HISS+SOC gives trigonal AlAsSiSe (space group P3m1, No. 156) (ε = +2% along [11-20], all other strain components zero) a calculated band gap of 1.80 eV.
r2SCAN0 predicts that orthorhombic Sr2Y2LiAgSe6 (space group Amm2, No. 38) has a calculated band gap of 3.26 eV.
PBEsol predicts that monoclinic MgAgGaSe3 (space group Cm, No. 8) has a calculated band gap of 0.21 eV.
HSE06 gives tetragonal Tl2NiBr5 (space group I4mm, No. 107) a calculated band gap of 0.98 eV.
r2SCAN+SOC gives tetragonal NbZn (space group P4/mmm, No. 123) a calculated band gap of 0.00 eV.
HSE06 predicts that AlGa2P2Sb (space group Cm) (+1% biaxial strain in the (100) plane) has a calculated band gap of 1.48 eV.
RS-DDH predicts that monoclinic Hf2TiS5Se (space group Cm, No. 8) (+1.5% [100] uniaxial strain) has a calculated band gap of 1.07 eV.
HSE06 predicts that Nb5Co (space group P2/m) has a calculated band gap of 0.00 eV.
HSE06 predicts that β-MoB2 (space group R-3m) (at 10 GPa) has a calculated band gap of 0.00 eV. Measurements on MoB2 (hexagonal, P6/mmm) at ambient pressure find a band gap of 0 eV (metallic, no gap).
HSE06 predicts that CdZrZnSn (space group Pmmm) has a calculated band gap of 0.00 eV.
HSE06 gives Pb2FeNbO6 (space group P4/mmm) (remark: doubtful) a calculated band gap of 1.28 eV. In experiments on PbFe0.5Nb0.5O3 (perovskite, Cm), the band gap is 2.67 eV (ceramic).
PBEsol gives orthorhombic Cs2P2SO5 (space group Imm2, No. 44) (under biaxial strain of -1% in the (001) plane) a calculated band gap of 4.10 eV.
HSE06 predicts that rhombohedral BN (+1.5% [11-20] uniaxial strain) has a calculated band gap of 5.32 eV. When unstrained BN (3-layer polytype, R3m) is measured, the optical gap is 5.95 eV (8 K, micro-photoluminescence).
PBEsol gives HfZr4TiSn2 (space group C2/m) a calculated band gap of 0.00 eV.
rMS-RPBEl gives monoclinic CoInO4 (space group P2_1/c, No. 14) a calculated band gap of 0.00 eV.
HSE06 predicts that rhombohedral LaAuZn2 (space group R3m, No. 160) has a calculated band gap of 0.00 eV.
r2SCAN+D3(BJ)-ATM predicts that Rb3K3OSe2 (space group Fmm2) (on the lattice of Rb3K3OTe2) has a calculated band gap of 1.57 eV.
HSE06 gives hexagonal V2AsC (space group P6_3/mmc, No. 194) a calculated band gap of 0.00 eV. As measured, V2AsC (P63/mmc) has a band gap of 0 eV (MAX phase, a metal, no gap).
SG4 predicts that cubic CsRb2As (space group Fm-3m, No. 225) has a calculated band gap of 0.66 eV.
BEEF-vdW predicts that cubic W2VMo (space group Fm-3m, No. 225) has a calculated band gap of 0.00 eV.
HSE06 gives rhombohedral ordered Sn0.6Ge0.1Si0.3 (space group R3m, No. 160) a calculated band gap of 0.00 eV.
PBEsol predicts that hexagonal YPd2Al (space group P6_3/mmc, No. 194) (pressure: 9 GPa) has a calculated band gap of 0.00 eV.
GW (G₀W₀@HSE06) predicts that Li2TiTeO6 (space group R3) has a calculated band gap of 5.63 eV. In the lab, Li2TiTeO6 (Pnn2) shows a band gap of 3.67 eV.
HSE06 predicts that tetragonal La5YAu4Ga2 (space group I4mm, No. 107) has a calculated band gap of 0.00 eV.